- Mo2 W1 (Fmmm, no. 69), under uniaxial strain of -2% in the [001] direction: DFT-PBEsol density of states within about 0.2 eV of the Fermi level 0.543 states/eV per atom, mean Fermi velocity 7.731 10⁵ m/s, energy relative to the unstrained cell 6.593 meV/atom, uniaxial stress, positive in tension -6.795 GPa
- Ga3Al3N5As (Cm): PET-OMat-S (machine-learned potential) energy of formation -0.68 eV/atom
- Cd4 S2 Se1 Te1 (P3m1, no. 156): DFT-PBE elastic constant C44 12.30 GPa, Poisson's ratio (Hill average) 0.357, longitudinal speed of sound in a polycrystal 3.551 km/s, transverse speed of sound in a polycrystal 1.674 km/s, elastic Debye temperature 181.7 K
- W3MoSe4Te4 (Cm), +1.6% biaxial strain in the (100) plane: MACE-MPA-0+D3(BJ) (machine-learned potential) volume 23.0 Å³/atom
- Pt1 S2 Se2 V1 (C2/m, no. 12), under uniaxial strain of +2% in the [001] direction: r²SCAN+rVV10 net moment 0.21 μB/atom
- Al1 As3 Ga2 (P3m1, no. 156), fixed Ga2AlP3 cell: HSE06@PBE calculated smallest direct gap 2.591 eV
- wadsleyite (Mg2SiO4), under uniaxial strain of -1% in the [001] direction: DFT-PBEsol (remark: doubtful) hole mass (harmonic mean over directions) 2.304 m_e
- ordered Si0.5Ge0.5 (P3m1, no. 156): DFT-r2SCAN bulk modulus 85 GPa
- ordered MoS1.75Se0.25 (P3m1, no. 156), under an applied pressure of 1 GPa: GFN1-xTB (tight binding) (remark: doubtful: it relaxed to a cell whose proportions differ from the given one's by over 8%) mean electron mass 0.82 m_e
- Ag2 Au1 In1 (Fm-3m, no. 225): DFT-PBE energy of formation -0.05 eV/atom
- Cl3 Co1 Cs1 (P63/mmc, no. 194): DFT-PBE density 3.530 g/cm³, mean distance to the nearest neighbour 2.689 Å, lattice constant a 7.388 Å, lattice constant c 5.934 Å, mean distance from the Co site to its 8 nearest neighbours 2.569 Å; vs expt.: a = 7.19, c = 6.03 Å (hexagonal, CsNiCl3 type)
- BaLa2HfO6 (P21/c): MACE-MPA-0 (machine-learned potential) (remark: without LO-TO splitting) top optical phonon 630 cm-1
- Li2AuP (P63/mmc), -1.2% biaxial strain in the (0001) plane: MACE-MPA-0 (machine-learned potential) energy relative to the unstrained cell 2.590 meV/atom, mean in-plane stress, positive in tension -2.279 GPa
- C40 CrSi2, under an applied pressure of 3 GPa: DFT-PBEsol volume 11.4 Å³/atom; vs expt.: CrSi2 (P6422) at ambient pressure: volume 12.02 Å³/atom (diffraction)
- Cr1 Fe1 Li2 O4 (I-4m2, no. 119): MACE-MPA-0 (machine-learned potential) volume 9.3 Å³/atom
- orthorhombic La2Ti2O7 (Cmc21, no. 36), [001]–[100] shear strain: +1.5%: DFT-PBE mean distance to the nearest neighbour 1.980 Å, shortest distance from O to its first shell of neighbours 1.777 Å, longest distance from O to its first shell of neighbours 2.008 Å
- Co1 Ni2 Pt1 Si4 (P21/m, no. 11), -0.8% isotropic strain within the (001) plane: SevenNet-0 (machine-learned potential) volume 12.8 Å³/atom
- Al1 Ga1 O3 (R3c, no. 161), +2.4% strain along the [0001] axis, no transverse cell relaxation: DFT-PBEsol mean electron mass 0.32 m_e
- ordered WSe1.5S0.5, two-dimensional crystal: WC ionization energy 5.40 eV
- Cr1 In1 O4 Sr1 (Pnma, no. 62): DFT-r2SCAN net moment 0.00 μB/atom
- Sn2OH2 (C2/m): DFT (LDA) volume 14.9 Å³/atom
- MnZnS2 (Cm), -1.5% biaxial strain in the (010) plane: PW91 largest spin moment on one atom 4.274 μB
- Ba2ZrTiO6 (Pmm2): PBEsol+U calculated smallest direct gap 2.870 eV
- In5P2As3 (Imm2), +1.5% biaxial strain in the (010) plane, other dimensions held: DFT-PBEsol energy relative to the unstrained cell 4.528 meV/atom, mean in-plane stress, positive in tension 2.011 GPa
- In1 K1 P2 S7 (C2, no. 5), +1.5% isotropic strain within the (010) plane: DFT-r2SCAN hole mass (harmonic mean over directions) 1.402 m_e, energy relative to the unstrained cell 1.459 meV/atom, mean in-plane stress, positive in tension 0.651 GPa
- YScAl2O6 (I-42m): DFT-PBEsol mean electron mass 1.04 m_e
- RuPt2NiGe4 (Pm), -1.5% uniaxial strain along [010]: PET-OMat-S (machine-learned potential) volume 15.7 Å³/atom
- ordered Ga0.5Sc0.5N (Cm, no. 8), fixed GaAlN2 cell: DFT-PBE (remark: doubtful) mean electron mass 0.81 m_e
- Al3 B5 N8 (Amm2, no. 38), under an applied pressure of 4 GPa: PBEsol+D3(BJ) calculated smallest direct gap 2.794 eV
- As4 La3 Pt3 (I-43d, no. 220): PET-MAD-S 1.6 (machine-learned potential) longitudinal speed of sound in a polycrystal 3.830 km/s, transverse speed of sound in a polycrystal 1.985 km/s, elastic Debye temperature 235.5 K
- Ga3SbBi2 (P3m1): DFT-PBE (remark: doubtful) density of states within about 0.2 eV of the Fermi level 0.080 states/eV per atom
- NbWS3Te (P3m1), +0.8% biaxial strain in the (0001) plane: PBE+D3(BJ) strain normal to the (0001) plane -0.233 %